Calculated properties

At the SCAN+rVV10 level, MnAu₂ (No. 139) shows a volume per atom of 16 Å3/atom.

According to rVV10, Cu2SbPS8 (C2) has a volume per atom of 25 Å3/atom.

At the HSE06+D3 level, elemental chlorine (No. 87) (remark: doubtful: two programs disagree under rVV10) shows a density of 1.633 g/cm3. Experiment gives Cl2 (solid, Cmce) a density of 2.1 g/cm³ (solid).

At the PET-OMAD-S (machine-learned potential) level, Ge₂SnS₂Te (No. 156) shows a formation energy of -0.2 eV/atom.

According to DFT (r2SCAN), NaLi₂YP₂ (No. 164) has a density of 2.947 g/cm3, a nearest-neighbor distance averaged over all atoms of 2.597 angstrom, a unit-cell parameter a of 4.181 angstrom, a c-axis length of 6.985 angstrom and a mean distance d_avg of the 6 nearest atoms from the Y site of 2.929 angstrom.

At the PET-OMat-S (machine-learned potential) level, Mg₂PbS₃ (No. 164) shows a formation energy of -1.1 eV/atom.

According to TASK, Ag₂HgSiSe₄ (No. 31) has an electron effective mass m* of 0.15 m₀.

At the MACE-MPA-0 (machine-learned potential) level, Li₂MgCdSb₂ (No. 115) shows a min. optical phonon freq. at Γ (imag. as negative) of 49.15 cm^-1.

At the HLE17 level, In₃Ga₂P₃Sb₂ (No. 160) shows a computed energy band gap of 0.0 eV.

According to TPSS, Ba₂NbSnO₆ (No. 225) (remark: doubtful: the cell and its end members may not have kept one structure) has a BaNbO₃–BaSnO₃ mixing energy (Pm3̄m endmembers as reference) of 60.23 meV per atom.

At the hybrid DFT (HSE06) level, Cu₂TiF₆ (No. 162) shows a computed lowest direct band-gap energy E_dir of 2.628 eV.

At the BEEF-vdW level, CdNbAu₂ (No. 123) shows a min. optical phonon freq. at Γ (imag. as negative) of 66.18 cm^-1.

According to HISS, Sr₄As₂BrI (No. 166) has an electron effective mass m* of 0.41 m₀.

According to SevenNet-0 (machine-learned potential), Sn₃Ge₄C (No. 156) (remark: doubtful: it relaxed to a cell whose proportions differ from the given one's by over 8%) has a volume per atom of 24 Å3/atom.

According to SCAN+rVV10, La₃Ga₂ (No. 139) (-1.5% equibiaxial strain in (001)) has a volume per atom of 27 Å3/atom.

At the DFT (r2SCAN) level, RuAl₂ (No. 63) shows a transverse elastic wave velocity in the polycrystal of 4.032 km/s and a Debye temperature from elastic constants of 557.4 K. As measured, RuAl2 (orthorhombic TiSi2 type, Fddd) has a Debye temperature of 520 K (ceramic, from elastic constants, ultrasonic pulse echo).

According to DFT (PBEsol), scheelite-type barium tungsten oxide has a min. optical phonon freq. at Γ (imag. as negative) of 58.68 cm^-1.

At the DFT (PBEsol) level, wurtzite cadmium monoxide (+4.5% equibiaxial strain in (101̄0), other strain components zero) shows a min. optical phonon freq. at Γ (imag. as negative) of 60.42 cm^-1.

At the DFT (r2SCAN) level, AgNi₂In (No. 194) shows a basal-plane resistivity due to electron-phonon scattering at room temperature of 12.91 uOhm cm, a phonon-limited electrical resistivity ρc at room temperature of 11.44 uOhm cm, an electron-phonon coupling strength λ of 0.302 and an electron MFP at room temperature of 8.772 nm.

According to DFT (r2SCAN), YNbGe (No. 129) has a min. optical phonon freq. at Γ (imag. as negative) of 111.1 cm^-1.

According to PET-OMat-S (machine-learned potential), TaRu₄Al₃ (No. 123) has a volume per atom of 14 Å3/atom.

At the r²SCAN+D3(BJ) level, 4H-stannic sulfide (No. 186) (+1.5% shear deformation between [11̄00] and [112̄0]) shows a min. optical phonon freq. at Γ (imag. as negative) of 25.97 cm^-1.

According to PET-OMat-S (machine-learned potential), Ga₄PNSb₂ (No. 38) has a formation energy of 0.0 eV/atom.

According to PET-OMat-S (machine-learned potential), Li₂YScSe₂S₂ (No. 10) has a bulk modulus B of 46 GPa.

At the hybrid DFT (HSE06) level, B19 VPt (ε_[010] = -1.6%, uniaxial) shows an average DOS within approximately ±0.2 eV of the Fermi level of 0.737 states/eV per atom, an average vF of 4.292 10⁵ m/s, an E_strained − E_unstrained of 5.896 meV per atom and a uniaxial stress σ (positive in tension) of -8.670 GPa.

According to DFT (r2SCAN), AuInTe2 (P1) (+0.8% biaxial strain in the (001) plane) (remark: doubtful) has a direction-averaged optical dielectric constant of 9.754 and a polarization-averaged long-wavelength refractive index of 3.123. Experiment gives AuInTe2 (amorphous) a refractive index of 3.8 (film, at 650 nm).

According to MACE-MPA-0 (machine-learned potential), Ga₄BAs₅ (No. 160) has a min. optical phonon freq. at Γ (imag. as negative) of 43.98 cm^-1.

At the AM05 level, SnPb3SeTe3 (R3m) (remark: doubtful: it includes the strain energy of another functional's geometry) shows a formation energy of -0.4 eV/atom.

According to r²SCAN+SOC, Al₃N₂As (No. 8) (remark: doubtful: it includes the strain energy of another functional's geometry) has a formation energy of -0.8 eV/atom.

At the SevenNet-l3i5 (machine-learned potential) level, Ga₃AlNAs₃ (No. 156) shows a formation energy of -0.2 eV/atom.

According to DFT (PBEsol), Sr₂Ca₂SbBiO (No. 107) (ε_[001] = +1%, uniaxial) (remark: doubtful) has an εs of 22.

At the hybrid DFT (HSE06) level, TiNb₃ (No. 129) shows an average DOS within approximately ±0.2 eV of the Fermi level of 1.262 states/eV per atom.